Computed values

Within HSE06, AgSbI6 (P-31c, no. 163) is found to have a calculated band gap of 0.00 eV. Within r2SCAN, TiRh2Zn (Fm-3m, no. 225) is found to have a density of 9.59 g/cm³, a cohesive energy of 5.12 eV/atom and a states at Fermi level of 0.112 per eV per atom. Nd4O4Se3 (Amm2, no. 38) was studied in r2SCAN+rVV10 (remark: 4f moments left out), where its magnetic moment equals 0.00 μB/atom. YRhTe (F-43m, no. 216) was studied in HSE06, where its calculated least direct gap equals 0.96 eV. As measured, Ba2ZnAs2 (Ibam) has a volume of 30.14 Å³/atom (200 K, diffraction). Within PBE, Ba2ZnAs2 (Ibam, no. 72) is found to have a volume of 31.1 Å³/atom. Co2F7 (P1, no. 1) was studied in r2SCAN, where its density equals 3.80 g/cm³, its energy above competing phases equals 65 meV/atom and its cohesive energy equals 3.64 eV/atom. Ba2AuTl (Cmcm) was studied in r2SCAN, where its formation energy equals -0.54 eV/atom. Within r2SCAN, Li3Mo2N4 (R-3m, no. 166) is found to have a formation energy of -0.64 eV/atom. Within PBE, SrCaS2 (R-3m, no. 166) is found to have a formation energy of -2.16 eV/atom. Cs2AgNiF6 (I4/mmm, no. 139) was studied in r2SCAN+U (remark: the magnetic order is undecided), where its largest atomic moment equals 1.64 μB, its magnetisation equals 0.07 T and its lead of parallel spins over the best other order equals 1 meV per magnetic atom. Mn3Rh4Bi (R-3m, no. 166) was studied in r2SCAN+rVV10, where its magnetic moment equals 1.76 μB/atom. Within r2SCAN, Sc2NiB2 (Immm) is found to have a shear modulus of 104 GPa and a Young's modulus of 254 GPa. Within r2SCAN, CaLa2Cu2O6 (I4mm, no. 107) is found to have a density of 6.24 g/cm³, an energy above competing phases of 71 meV/atom and a cohesive energy of 5.65 eV/atom. ScAlF6 (Fm-3m, no. 225) was studied in G0W0 from r2SCAN, where its calculated excess of the least direct gap over the band gap by G0W0, before the exciton equals 0.00 eV. Ta3SBr7 (Cm, no. 8) was studied in HSE06, where its calculated band gap equals 1.58 eV. Bi2O2Te (I4/mmm) was studied in HSE06, where its calculated least direct gap equals 1.66 eV. Within HSE06, antifluorite rubidium selenide (Fm-3m, no. 225) is found to have a calculated least direct gap of 3.06 eV. Within r2SCAN+D4, P2BrCl7 (P2_1, no. 4) is found to have a formation energy of -0.75 eV/atom. Within PBE, ScCo3 (Pm-3m, no. 221) is found to have a magnetic moment of 0.90 μB/atom. Ra4SrO5 (R-3m, no. 166) was studied in HSE06, where its volume equals 22.0 Å³/atom. Within HSE06, Tl3Cu3Ta2S8 (C2, no. 5) is found to have a calculated band gap of 2.62 eV. NbRuSi (P-62m, no. 189) was studied in r2SCAN, where its bulk modulus equals 246 GPa. Within r2SCAN, BiNBr3 (F222, no. 22) is found to have a magnetic moment of 0.00 μB/atom. K2Nb3Tc3Te6 (P-6, no. 174) was studied in r2SCAN+rVV10, where its volume equals 26.6 Å³/atom. As measured, GeO2 (phase not stated) has a cohesive energy of 5.01 eV per atom (heats of formation). As measured, GeO2 (rutile, P42/mnm) has a density of 6.2777 g/cm³ (298 K, X-ray density). GeO2 (P41212) was studied in r2SCAN+rVV10, where its density equals 4.14 g/cm³, its energy above competing phases equals 123 meV/atom and its cohesive energy equals 5.03 eV/atom. Within r2SCAN+rVV10, TlPdCl3 (Cmcm, no. 63) is found to have a volume of 23.5 Å³/atom. Within rev-vdW-DF2, POI3 (C2/m, no. 12) is found to have a formation energy of -0.50 eV/atom. Within r2SCAN, Ti2V2O9 (I4/m) is found to have a formation energy of -2.83 eV/atom. Within r2SCAN, AgTe2 (P-42_1m, no. 113) is found to have a density of 6.76 g/cm³, an energy above competing phases of 66 meV/atom, a cohesive energy of 2.45 eV/atom and a states at Fermi level of 0.34 per eV per atom. GdCu (Pm-3m) was studied in r2SCAN, where its density equals 8.63 g/cm³, its cohesive energy equals 4.12 eV/atom and its states at Fermi level equals 0.51 per eV per atom. Lu2MgTiO6 (P21/c) was studied in r2SCAN, where its formation energy equals -3.50 eV/atom. Within r2SCAN, EuZrP2 (R-3m) is found to have a calculated band gap of 0.00 eV.